HSE06@PBE predicts that V<sub>O</sub>[0] (next to 1 Ge and 2 Hf) in HfGeO<sub>4</sub> (hafnium germanate) [Cmmm] (supercell size: 24 atoms) has a calculated largest E<sub>g</sub> near the Fermi energy of 2.971 eV and a calculated E<sub>gap</sub> (HOMO-LUMO) of 2.971 eV.
PBE+D3 gives P<sub>S</sub> in rock-salt magnesium sulphide [Fm-3m] (1 in every 27 substituted) a calculated largest E<sub>g</sub> near the Fermi energy of 2.061 eV and a calculated E<sub>gap</sub> (HOMO-LUMO) of 0.000 eV.
mBJ gives BaSrTi<sub>2</sub>O<sub>6</sub> (BST50) [I4mm] a calculated largest E<sub>g</sub> near the Fermi energy of 2.848 eV and a calculated E<sub>gap</sub> (HOMO-LUMO) of 2.848 eV. When Ba0.5Sr0.5TiO3 (alloy, Pm-3m) is measured, the optical gap is 3.96 eV (film).
PBE0 gives a neutral Pb interstitial in MgPb3Se4 [R-3m] (32-atom cell) a calculated largest E<sub>g</sub> near the Fermi energy of 1.022 eV and a calculated E<sub>gap</sub> (HOMO-LUMO) of 1.022 eV.
PW91 predicts that In<sub>Al</sub> (next to 1 As and 3 P) in Al<sub>2</sub>AsP [R3m] (1 in every 14 substituted) has a calculated largest E<sub>g</sub> near the Fermi energy of 1.472 eV and a calculated E<sub>gap</sub> (HOMO-LUMO) of 1.472 eV.
LDA predicts that Al<sub>P</sub>[0] in AlPO<sub>4</sub> (aluminum orthophosphate) [I-4] (30-atom simulation cell, -1% equibiaxial strain parallel to (001)) has a calculated largest E<sub>g</sub> near the Fermi energy of 5.161 eV and a calculated E<sub>gap</sub> (HOMO-LUMO) of 0.471 eV. Experiment gives undoped AlPO4 (phase not stated) an optical gap of 8.1 eV.
r²SCAN predicts that Cl<sub>O</sub> (site 3 of 4) in MgO<sub>3</sub>Zn<sub>2</sub> [R3] (8.33% Cl-doped) has a calculated largest E<sub>g</sub> near the Fermi energy of 1.869 eV and a calculated E<sub>gap</sub> (HOMO-LUMO) of 0.000 eV. Experiment gives MgO3Zn2 (alloy, P63mc) a band gap of 3.99 eV (film, optical transmission).
PBE0 gives Se<sub>Br</sub> (site 1 of 2) in BrCl<sub>2</sub>Li<sub>3</sub> [P3m1] (25% Se-doped) (remark: doubtful: the moment doesn't fit the electron count, so bands are partly filled on this k-mesh) a calculated largest E<sub>g</sub> near the Fermi energy of 2.817 eV, a calculated E<sub>gap</sub> (HOMO-LUMO) of 0.000 eV, a cell spin magnetic moment of 0.778 μB and a maximum local spin moment of 0.511 μB.